Calculated properties

formula; space group; system; observed; functional; remark; mean atomic volume [Å^3/atom]
rhombohedral GaIn4N2Sb3; R3m; -; -; DFT-HSE06; -; 25.1
Na3GaI4; I4/mmm; -; -; DFT-r2SCAN; -; 34.4
V4NiPd; Cmmm; +1.5% biaxial strain in the (001) plane; -; DFT-PBEsol; -; 12.8
rhombohedral Zr3N2; R-3m; -; -; AM05; -; 14.2
monoclinic ZrInLiSe3; P21/m; -; -; r2SCAN+rVV10; -; 24.6
orthorhombic V2WTaP4; Fmm2; -; -; PET-OMat-S (machine-learned potential); -; 14.3
monoclinic Li2SrGeS2Se2; C2; -2% biaxial strain in the (001) plane; -; MS0; -; 22.2
tetragonal Cu2RhTi; I4/mmm; -; -; DFT-PBEsol; -; 12.8
tetragonal AgRh2Ti3; P4/mmm; -; -; rev-vdW-DF2; -; 15.5
tetragonal ZrSc4Ag; P4/mmm; -; -; DFT-r2SCAN; -; 23.1
hexagonal IrY; P63/mmc; -; IrY (Pm-3m): volume = 19.65 Å³/atom (diffraction); DFT-r2SCAN; -; 22.8
orthorhombic BiBa4Cl5; Immm; -; -; r2SCAN+D3(BJ)-ATM; -; 38.1
orthorhombic CuC2N3; Cmcm; -1% biaxial strain in the (010) plane; -; r2SCAN+D3(BJ); doubtful: it relaxed to a cell whose proportions differ from the given one's by over 8%; 12.7
orthorhombic Li3PSe4; Pmn21; -; -; DFT-r2SCAN; -; 23.2
rhombohedral ZnHf2N; R-3m; -; -; DFT-HSE06; -; 15.6
Ba3SSe2; P-3m1; -; -; MACE-MPA-0+D3(BJ) (machine-learned potential); -; 34.9